Q: What does GGA-PBE give for tetragonal Ge5SiN8 [I-4] (+4.5% shear strain between [100] and [001])?
A: The static dielectric constant is 11.8.

Q: What does GGA-PBE give for trigonal yttrium oxyselenide [P-3m1] (+2% uniaxial strain along [0001])?
A: The static dielectric constant is 15.7.

Q: What does GGA-PBEsol give for tetragonal zirconium orthogermanate [I-4m2] (at 2 GPa)?
A: The static dielectric constant is 12.8.

Task: estimate the GGA-PBEsol result for tetragonal Al2PAs [P-4m2].
Answer: static dielectric constant 11.0

When unstrained ZnS (F-43m) is measured, the static permittivity is 8.9 (300 K, oscillator fit to infrared reflectivity).
Q: What does GGA-PBEsol give for zinc blende ZnS [F-43m] (+3.6% shear strain between [001] and [110])?
A: The static dielectric constant is 9.0.

Task: estimate the GGA-PBE result for cubic Lu2CaS4 [Fd-3m].
Answer: static dielectric constant 12.6

Q: What does GGA-PBEsol give for hexagonal LaH2F [P6/mmm] (-2% uniaxial strain along [11-20])?
A: The static dielectric constant is 14.6.

As measured, Si3N4 (P63/m) at ambient pressure has a static permittivity of 7.9 (ceramic, hot-pressed, at 10 GHz).
Task: estimate the GGA-PBEsol result for beta-trisilicon tetranitride [P63/m] (at 5 GPa).
Answer: static dielectric constant 8.2

Task: estimate the r²SCAN result for HfSiC2 [P63mc] (+1.5% biaxial strain in the (10-10) plane).
Answer: static dielectric constant 17.0

Experiment gives unstrained ZnO (P63mc) a static permittivity of 8.84 (300 K, for longitudinal acoustic mode).
Q: What does GGA-PBE give for rock salt zinc(II) oxide (-2% biaxial strain in the (111) plane)?
A: The static dielectric constant is 25.8.

Q: What does GGA-PBE give for trigonal Sr2H3I [P-3m1] (-2% uniaxial strain along [1-100])?
A: The static dielectric constant is 12.3.

Task: estimate the GGA-PBEsol result for Ba2ZrPbO6 [P4/mmm] (remark: doubtful).
Answer: static dielectric constant 66.9